First-principles data

[DFT (r2SCAN)] hexagonal MoCo5 (10-10) surface (P-62m), 7.5 Å slab: mean distance to the nearest neighbour = 2.435 Å, distance between the film's outermost nuclei = 6.240 Å, shortest distance between two atoms = 2.364 Å
[PBEsol+DMFT] monoclinic Rb2PdHg2Cl8 (C2/m), substitutional selenium on the chlorine site (1-fold site), 1 in every 16 substituted: largest lasting moment of a d shell in the paramagnet = 0.249 μB, largest instantaneous moment of a d shell = 0.941 μB
[hybrid DFT (HSE06)] cubic YAgPd6O8 (Pm-3), substitutional nitrogen on the oxygen site, 1 in every 16 substituted (remark: doubtful): net spin moment of the cell = 1 μB
[DFT (LDA)] tetragonal W2Pt6Cu3Ag (I4mm): density of states within about 0.4 eV of the Fermi level = 0.642 states/eV per atom
[r2SCAN+rVV10] Cu2ZnSnS4 (I-4), Pd substituting for Zn, 1 in 4 (remark: doubtful: the moment doesn't fit the electron count, so bands are partly filled on this k-mesh): net spin moment of the cell = 0.593 μB, largest spin moment on one atom = 0.185 μB
[N12-SX] Na2LiCoH6, (110) film, about 7 Å thick: ionization potential = 6.08 eV
[hybrid DFT (HSE06)] tetragonal ScZr4In5 (P4/mmm) (remark: doubtful: it includes the strain energy of another functional's geometry): formation energy = -0.44 eV/atom
[TASK] BiTaO4 (P-1), Ru substituting for Bi (site 2 of 2), 1 in 4: calculated widest gap near the Fermi level = 1.094 eV, calculated gap between filled and empty levels = 1.094 eV [observed: undoped BiTaO4 (P-1): band gap = 2.77 eV (powder, UV-visible diffuse reflectance)]